Computed values

Calculations on the polar dissociation of an isolated InBr3 molecule to InBr2⁺ and Br⁻ by electron impact with CCSD(T)//ωB97X-D3(BJ) (remark: not checked against measurements) yield a thermodynamic threshold (T = 0 K) of 7.70 eV.
Calculations on vacant O site in amorphous Ga2O3 (independent structural model 7 with 180 atoms) with HSE06 + transition-state theory with r2SCAN prefactors (remark: a learned potential made the glass; not checked against measurements; corrected for the glass's own relaxation) yield a log10 of the effective defect diffusivity in cm²/s at 100 °C, Fermi level at the conduction band minimum, including trapping at charge 0 of -27.9, a log10 of the effective defect diffusivity in cm²/s at 200 °C, Fermi level at the conduction band minimum, including trapping at charge 0 of -22.0, a log10 of the effective defect diffusivity in cm²/s at 300 °C, Fermi level at the conduction band minimum, including trapping at charge 0 of -18.2 and a log10 of the effective defect diffusivity in cm²/s at 400 °C, Fermi level at the conduction band minimum, including trapping at charge 0 of -15.5.
Calculations on substitutional Ca in carbon (C) (space group Fd-3m) (q = -2, without phonon-carrier scattering) with HSE06 (partly with r2SCAN force constants) + T-matrix and Boltzmann transport (remark: the same calculation in r2SCAN missed its lab check on dopants that give free carriers; from a small supercell, whose images affect the defect strongly) yield a defect concentration nd that lowers κL by 10% at 300 K of 1.5e+18 cm^-3 and a defect concentration nd that lowers κL by 50% at 300 K of 1.8e+19 cm^-3.
Calculations on the gas-phase dissociation Ru(acac)(CO) → Ru(acac) + CO (acac: acetylacetonato) with PBE0-D3(BJ)//ωB97X-D3(BJ) (remark: not checked against measurements; a ground state's spin is unsure) yield a bond dissociation energy at 0 K of 2.67 eV.
With r2SCAN ΔSCF, we obtain for an Al atom (bonded to 3 O at 1.75 to 1.80 Å and 2 Pt at 2.55 to 2.73 Å; 2.2 Å into the amorphous Al2O3 from the electrode's outer plane) in a stack of Pt(111)/amorphous Al2O3/Pt(111) stack (remark: atoms' shifts narrowly missed their lab check; one small model of the interface; the oxide's binding energies are probably too high) an Al 2p BE (vs. EF, calibrated to one measured line) of 73.27 eV.
Calculations on the reaction [O]* + Mo(NMe2)4 → NMe2* + [O]Mo(NMe2)3 (Mo(NMe2)4 = tetrakis(dimethylamido)molybdenum) at a full inhibitor layer of acetic acid (bound by AcOH → C2H3O* + O* + ½ H2; 3.9 per nm²) on bare Mo(110) (1.54 nm² cell) with rev-vdW-DF2//r2SCAN+rVV10 (remark: not checked against measurements; from a constrained structure, not a true saddle; the adsorbed precursor is ionized, so this holds only at about one per cell; the true top may be higher) yield an Ea from the adsorbed state of 1.82 eV.
Calculations on Rh on Ti's site in anatase TiO2 (space group I41/amd) with r2SCAN (remark: the spin is unsure) yield a Rh local moment for q = +2 (PAW sphere) of 1.40 μ_B, a Rh local moment for q = +1 (PAW sphere) of 1.09 μ_B and a Rh local moment for q = 0 (PAW sphere) of 0.64 μ_B.
With HSE06 ΔSCF on r2SCAN geometries, we obtain for an In atom (neighbours O at 2.03, 2.15, 2.23 and 2.23 Å; H at 1.79 Å; nearest metal Zn at 2.87 Å; 1.79 Å from the defect) at an O vacancy holding one H (charge -1; as H on metal; the missing O was bonded to 4 In; nearest metals In at 1.9 Å, In at 2.2 Å, In at 2.3 Å, In at 2.7 Å and Zn at 2.9 Å) in amorphous indium zinc oxide with an atomic In:Zn ratio of 1:2 (remark: not checked against measurements; a learned potential made the glass; it may ionize in a larger cell; metals trap two of the electrons, and in HSE06 such forms are almost never as stable as charge +1; without the cell's charged background, about 0.2 eV higher per unit of positive charge) an In 3d chemical shift in binding energy, referenced to the average of all In sites in the defect-free film of -0.05 eV.
With RPBE ΔSCF on r2SCAN+rVV10 geometries, we obtain for a surface Ru atom (bonded to 9 Ru, and to 2 C of the adsorbate; 0.1 Å below the adsorbate-free surface's top heavy atom; one of 3 alike) beside the adsorbed product of the step C5H5* → C5H4* + H* (earlier: Cp is adsorbed alone) on bare Ru(0001) (coverage 0.99 per nm²) (remark: its lab check passed, but had no case like this; the product may have lower forms) a Ru 3d5/2 BE (vs. EF, one-point calibration to experiment) of 279.81 eV and a Ru 3d5/2 core-level shift with respect to the substrate line of -0.19 eV.
With rev-vdW-DF2//r2SCAN+rVV10, we obtain for the reaction Mo(C6H6)2 → Mo(C6H6)* + C6H6* on bare W(110) (1.13 nm² cell) (remark: r2SCAN+rVV10 missed its lab check on barriers; a higher saddle may lie on the way; a structure isn't fully relaxed; crowded by its periodic images) a TS energy relative to separated reactants of -3.12 eV.
Calculations on the gas-phase dissociation AlMe2(NEtMe)⁺ → AlMe(NEtMe) + CH3⁺ with ωB97M-V//ωB97X-D3(BJ) (remark: not checked against measurements) yield a 0 K dissociation energy of 5.85 eV.
Calculations on aqueous-phase scission of the germanium–silicon bond in GeH3-SiH3 (a molecular model for SiGe) by the F⁻ ion (adduct-free direct pathway, 1 M etchant, 3 added explicit waters) with B3LYP-D4/C-PCM (remark: this method missed its lab check; ωB97M-V's barriers for Ge and SiGe are far above those from measured etch rates) yield a Gibbs free energy increase at 25 °C between the two points that define the ωB97M-V barrier of 174.0 kJ/mol.
Calculations on the dissociation of CH3NH2* into CH2NH2* and H* on Si-terminated hexagonal MoSi2(10-11) with optB88-vdW//rev-vdW-DF2 (remark: not checked against measurements; the surface itself rearranges) yield a reaction energy at infinite separation of the adsorbed species of 0.06 eV.
With r2SCAN on r2SCAN+rVV10 geometries, we obtain for a surface Si atom (bonded to 4 Ni and Si, and to N of the adsorbate; level with the adsorbate-free surface's top heavy atom) beside intact adsorbed Co(CO)3(NO) on clean (010)-oriented NiSi surface (Pnma convention, b shorter than a and c) (areal coverage of 0.89 per square nanometer) (remark: the thin slab distorts; the surface is metastable, as it has a lower form; partly dissociated, with a bond stretched by over 18%; a bond of the surface opens) a ground-state Bader charge of Si of 1.04 e and a Bader charge on core-ionised Si, counting the hole's positive charge of 0.28 e.
With r2SCAN with half a core hole, we obtain for an O atom (neighbours Ga at 1.86 Å (which has 4 O), In at 2.15 Å (6 O), In at 2.35 Å (6 O), In at 2.45 Å (6 O)) in amorphous InGaZnO4 (cooled at 270 K/ps) (defect-free, quenched sample 1, 1 eV broadening, energy scale calibrated to ZnO's measured peak) (remark: such values missed their lab check; a learned potential made the glass) an oxygen K-edge absorption peak energy (5th of 5 peaks) of 546.8 eV.
As measured, ZrOs (Pm-3m) has a = 3.263 Å (diffraction). Calculations on B2 ZrOs with RPBE yield a lattice constant a of 3.299 Å.
With optB88-vdW//rev-vdW-DF2, we obtain for the reaction Rh(cod)(Cp)* + H* → Rh(cod)* + CpH* on Rh(111) (cod: 1,5-cyclooctadiene) (remark: the same calculation in rev-vdW-DF2 missed its lab check; the path may rise further; only an estimate, as no saddle converged) an E_act vs. separately adsorbed reactants of 0.95 eV.
With ωB97X-D3(BJ), we obtain for gaseous ReO3F⁺ (doublet, cation of: fluorotrioxorhenium) a largest oxygen–rhenium–oxygen bond angle of 108 °.
With r2SCAN, we obtain for C-site Zn in 4H-silicon carbide (space group P6_3mc) (4H polytype, hexagonal carbon site, q = +1, 3 unpaired spins) a minimum principal value of the onsite force-constant tensor Φii of the zinc atom of 15.9 eV/Å², an on-site force constant of Zn along the intermediate principal axis of 16.6 eV/Å² and an on-site force constant of Zn along the stiffest direction of 16.6 eV/Å².
Calculations on the reaction B-N + HF → B-F + H-N of one molecule with one B-N bond in amorphous SiBCN containing 8 atomic percent hydrogen (modeled as Si28B24N54C8H10) (one typical bond, r(B–N) = 1.46 Å, CN(attacked B) = 3 N, CN(leaving N) = 1 B + 2 Si, θ at N = 81°, 83° relative to the bond) with r2SCAN+rVV10 (remark: the glass is a bond-switching model; this glass's gap and easiest reactions may be those of defects) yield a ΔZPE of the pre-reaction complex (vs. free molecule + bare glass) of 0.07 eV.
Calculations on a freestanding 0.4-nm-thick (110)-oriented thin film of cobalt aluminide (CoAl) (space group Pm-3m) (number of atomic layers: 2, T: 300 K, transport axis: [001]) with r2SCAN on rescaled PBEsol geometries (remark: not checked against measurements; functionals differ widely on its moments) yield a Sharvin conductance per unit width of 7.89 G₀/nm, a ballistic electrical conductance divided by cross-section area of 1.53 ×10¹⁵ S/m², a ballistic conductance per unit area relative to bulk of 3.68, a conductivity ratio σ/σ_bulk assuming equal, constant relaxation times of 4.85 and a percentage of ballistic conductance carried by majority-spin electrons of 48 %.
With transition-state theory on optB88-vdW//r2SCAN+rVV10, we obtain for the reaction O-H* + MoCl5 → O-MoCl4* + HCl at a full inhibitor layer of (tert-butyl)(dimethylamino)dimethylsilane (bound by SiMe2(tBu)(NMe2) + H* → SiC6H15* + C2H7N; 2.1 per nm²) on OH-terminated amorphous SiO2 (4.1 OH nm⁻²) (1.45 nm² supercell, gas pressure 10 Pa) (remark: not checked against measurements; one patch of a glass that a learned potential made; the slab has a lower form; with estimated vibrations) a kB T² d ln k/dT for the reaction from the adsorbed state at 400 °C of 1.41 eV, a log10(k/s⁻¹) from the adsorbed state at 400 °C of 0.8, a decadic logarithm of the reverse reaction rate constant, k in s⁻¹, at 400 °C of 8.0 and a base-10 logarithm of the reactive sticking coefficient, 400 °C of -9.7.
With r2SCAN, we obtain for Cu on an interstitial site at the deformation-type I2 stacking fault on (0001) in cadmium sulfide (CdS) (space group P6_3mc) (defect charge of +1) a copper Bader net charge at the most energetically favourable site within the fault of 0.45 e, a nearest-neighbour distance of Cu at the lowest-energy site in the fault of 2.32 Å, a Bader charge of Cu far from the fault of 0.44 e and a Cu nearest-neighbour distance far from the fault plane of 2.31 Å.
With PBEsol on HSE06 geometries, we obtain for interstitial Ni in wurtzite GaN (space group P63mc) (charge +2, spin 1, about C3v symmetry, nucleus: Ga with 4 N at 1.91 to 2.01 Å and 1 Ni at 2.63 Å, 2.63 Å from the atom with the most spin, mean of 3 alike) (remark: the isotropic part lacks core polarization) an A_iso(⁶⁹Ga) of -6.99 MHz and a dipolar hyperfine coupling T(⁶⁹Ga) (A∥ = A_iso + 2T) of 0.74 MHz.